Calculated properties

Q: What does rev-vdW-DF2 give for Br6 Pb1 Zr1 (P312)?
A: The ΔEf is -1.48 eV per atom.

Q: What does PBEsol+U give for a free-standing 2D crystal of O5 V2?
A: The valence band maximum below the vacuum level is 8.75 eV.

Task: estimate the r²SCAN result for C2 Ta1 Ti1 (P4/mmm).
Answer: Debye temperature from elastic constants 706.9 K

Task: estimate the HSE06@PBE result for baddeleyite-type TaNO (+1% uniaxial strain along [100]).
Answer: computed minimum direct band gap 3.551 eV
In the lab, unstrained TaNO (P21/c) shows a smallest direct gap of 2.67 eV (powder, optical).